compound, symmetry, system, theory, remark, result, observed
Li4AgAu3S4, C2/m, -, r²SCAN, -, mean electronic relative permittivity 5.779; long-wavelength refractive index (mean over directions) 2.404, -
akimotoite (magnesium metasilicate), -, -, HSE06+D3(BJ), doubtful: it includes the strain energy of another functional's geometry, energy relative to the Cmcm structure -121.5 meV/atom, -
Si13C, I-4m2, -, GGA-PBEsol, -, elastic Debye temperature 634.8 K, -
NiFeSe2, P-4m2, -, r²SCAN-L, not the ground state; doubtful: it includes the strain energy of another functional's geometry, energy of formation -0.26 eV/atom, -
MgCdZnTe3, Imm2, -, r²SCAN, without LO-TO splitting, top optical phonon 275 cm-1, -
ordered Sn0.375Si0.625, R3m, -, HSE, -, volume 25.1 Å³/atom, -
LaAgCuAl3, P-6m2, on the lattice of LaAgCuZn3, r²SCAN, -, "density of states within about 0.2 eV of the Fermi level 0.251 states/eV per atom; Drude plasma energy (mean over directions) 4.347 eV; Drude plasma energy (in the basal plane) 4.587 eV; Drude plasma energy (along c) 3.821 eV; resistivity times mean free path, ρλ (mean over directions) 19.57 10⁻¹⁶ Ω m²; resistivity times mean free path, ρλ (in the basal plane) 17.36 10⁻¹⁶ Ω m²", -
RuB2 (ruthenium diboride), Pmmn, sheared by +1.5% between the [001] and [100] axes, r²SCAN, -, mean distance to the nearest neighbour 1.931 Å; shortest distance from B to its first shell of neighbours 1.819 Å; longest distance from B to its first shell of neighbours 1.889 Å, -
WRu2Ni, P4/mmm, -, r²SCAN, -, energy of formation -0.03 eV/atom, -
ordered Sn0.5Ge0.1Si0.4, Imm2, -, PET-MAD-S 1.6 (machine-learned potential), -, energy of formation 0.13 eV/atom, -
Sc3Se2S2, C2/m, +1% biaxial strain in the (001) plane, vdW-DF-C09, -, calculated band gap 0.00 eV, -
ordered Ga0.5Al0.5As0.75Sb0.25, C2, -, r²SCAN+rVV10, -, hole mass (harmonic mean over directions) 0.182 m_e, -
Au2CrO2, P-3m1, -, r²SCAN, doubtful, density of states within about 0.2 eV of the Fermi level 0.362 states/eV per atom, -
K2SrOsO6, Fm-3m, -, r²SCAN, -, lowest optical phonon at the zone centre (negative if imaginary) -57.04 cm⁻¹; birefringence (extraordinary less ordinary index) 0.000, -
CdZnS2, R3m, -2.4% uniaxial strain along [0001], HSE, -, calculated smallest direct gap 2.531 eV, -
LiMgCuSn, F-43m, -, r²SCAN, -, energy of formation -0.23 eV/atom, -
TiGe, P-6m2, -, PET-OMat-S (machine-learned potential), -, volume 21.5 Å³/atom, -
MgRhCu2, P4/mmm, -, r²SCAN+SOC, -, volume 13.2 Å³/atom, -
ZnMn2SnO6, R3, -, HSE, -, calculated band gap 2.06 eV, -
Ca2CdO3, P-3m1, on the lattice of Ca2MgO3, r²SCAN+D4, without LO-TO splitting, top optical phonon 572 cm-1, -
Mg4AlSn, P4/mmm, -, GGA-PBEsol, -, "elastic constant C33 66.60 GPa; elastic constant C44 28.85 GPa; Drude plasma energy (mean over directions) 4.391 eV; Drude plasma energy (in the basal plane) 4.510 eV; Drude plasma energy (along c) 4.143 eV; resistivity times mean free path, ρλ (mean over directions) 19.30 10⁻¹⁶ Ω m²", -
ScGa5N6, P3m1, -, r²SCAN, -, volume 11.9 Å³/atom, -
In2GaP3, I-4m2, -, LDA (VWN), -, calculated smallest direct gap 0.564 eV, -
ordered Si2.5Ge0.5C2, I-4, -, DFT-LDA, -, volume 11.7 Å³/atom, -
Ti3Ir2NiZn3, P-62m, -, HSE, doubtful: it includes the strain energy of another functional's geometry, energy of formation -0.59 eV/atom, -
Ca2Ag, I4/mcm, -, PET-OMat-S (machine-learned potential), -, bulk modulus 29 GPa, -
Sn2SSeTe2, P3m1, -, vdW-DF-cx, without LO-TO splitting, top optical phonon 247 cm-1, -
LiTaS3, R3c, -, r²SCAN+D3(BJ)-ATM, -, energy of formation -1.22 eV/atom, -
CaAuP, Amm2, -, r²SCAN+SOC, -, volume 20.9 Å³/atom, CaAuP (P63/mmc): volume = 20.47 Å³/atom (diffraction)
ordered Hf0.5Zr0.5S2, P2/m, uniaxial strain ε = -3% along [010], HSE06+D3, -, longest distance from Zr to its first shell of neighbours 2.564 Å; mean transverse strain 0.571 %, -
MoRhPt, I4mm, -, PET-OMAD-S (machine-learned potential), without LO-TO splitting, top optical phonon 253 cm-1, -
ordered CdS0.8Te0.2, I-4m2, -, r²SCAN, -, energy of formation -0.75 eV/atom, -